Crystal; Symmetry; Case; Theory; Remark; Result; measured
Hf₂AgN₃; No. 164; -; r2SCAN; -; wavenumber of the lowest-lying optical phonon at the Brillouin zone centre (negative if imaginary) -54.20 cm^-1; -
Pd₄LaSi; No. 65; -; MACE-MPA-0 (machine-learned potential); -; "Voigt–Reuss–Hill shear modulus 39.01 GPa; Hill-averaged Young's modulus 106.1 GPa; Voigt-Reuss-Hill Poisson ratio ν_VRH 0.360; v_L (polycrystal) 4.431 km s⁻¹; speed of sound (shear waves, polycrystal) 2.075 km s⁻¹; θ_D^el 264.9 K"; -
AlInZn₃Se₆; No. 146; -; PBEsol; -; formation energy per atom -0.66 eV per atom; -
ZrBi₃AuNa₂S₈; No. 12; -; WC; doubtful: it includes the strain energy of another functional's geometry; formation energy per atom -0.80 eV per atom; -
InK₂; No. 191; -; WC; -; computed energy gap 0.00 eV; -
PtZrHfS₃Se₃; No. 8; -; LDA; doubtful: it includes the strain energy of another functional's geometry; formation energy per atom -1.11 eV per atom; -
SnVSe₂Te₂; No. 10; -; rVV10; not the ground state; computed energy gap 0.00 eV; -
C8H28F10N4O2Ti2; P21/c; at 2.5 GPa; MS0; not the ground state; net magnetization 0.00 Bohr magnetons per atom; -
Ag₂Au₄Y; No. 139; -; r2SCAN; -; near-Fermi-level density of states (DOS, window half-width ≈ 0.2 eV) 0.471 states/eV per atom; -
AgAu; Pmma; -; PBEsol; -; computed energy gap 0.00 eV; -
MnCdSi; No. 129; -; PBEsol+DMFT; -; "maximum long-time d-shell magnetic moment in the paramagnetic phase 2.098 Bohr magnetons; maximum short-time (τ = 0) d-shell moment 2.696 Bohr magnetons"; -
C₁₂H₄I₄Te₂S₄; No. 2; -; vdW-DF2; -; computed energy gap 0.38 eV; -
Al₂In₄P₅As; No. 156; (0001)-plane biaxial strain: -1.6%; GFN1-xTB (tight binding); -; average volume per atom 24.2 Å3/atom; -
InBi2Te4; R3m; R3m order with 30% unlike pairs; rev-vdW-DF2; -; average volume per atom 33.5 Å3/atom; -
MgBeGe₂P₄; No. 82; -; PET-OMAD-S (machine-learned potential); -; "Voigt–Reuss–Hill shear modulus 39.02 GPa; Hill-averaged Young's modulus 100.1 GPa; C11 110.9 GPa; C12 58.35 GPa; C13 59.06 GPa; C33 115.7 GPa"; -
CrSi; P213; -3% uniaxial strain along [110]; PBEsol; -; average volume per atom 11.6 Å3/atom; unstrained CrSi (P213): volume 12.33 Å³/atom (diffraction)
NiNbTa; No. 129; at the lattice parameters of TaNbPd; PBEsol; -; "reflectance at 589 nm 59.28 %; n at 589 nm 3.340; extinction coefficient κ (λ = 589 nm) 3.738; n at 193 nm 0.992; extinction coefficient κ (λ = 193 nm) 2.533"; -
cytosine monohydrate (C₄H₇N₃O₂); -; -; r2SCAN+D3(BJ); -; hole effective mass (harmonic mean over directions) 4.496 m0; -
GaFe₅Si₂; No. 139; -; LDA; without LO-TO splitting; highest optical phonon frequency at Γ 391 cm^-1; -
Hf₂SSe₃; No. 156; (0001)-plane biaxial strain: -2%; r2SCAN+D3(BJ); -; lattice strain perpendicular to the (0001) planes 0.860 %; -
GaIn₄CuO₈; No. 216; -; MACE-MPA-0 (machine-learned potential); -; wavenumber of the lowest-lying optical phonon at the Brillouin zone centre (negative if imaginary) 60.30 cm^-1; -
PtRh₂Cd₆; No. 164; -; SevenNet-0 (machine-learned potential); -; wavenumber of the lowest-lying optical phonon at the Brillouin zone centre (negative if imaginary) 28.56 cm^-1; -
NbScMg₂O₆; No. 225; -; HSE06; -; formation energy per atom -2.51 eV per atom; -
anatase TiO2; I41/amd; -; r2SCAN; -; average volume per atom 11.5 Å3/atom; volume 12.01 Å³/atom (diffraction)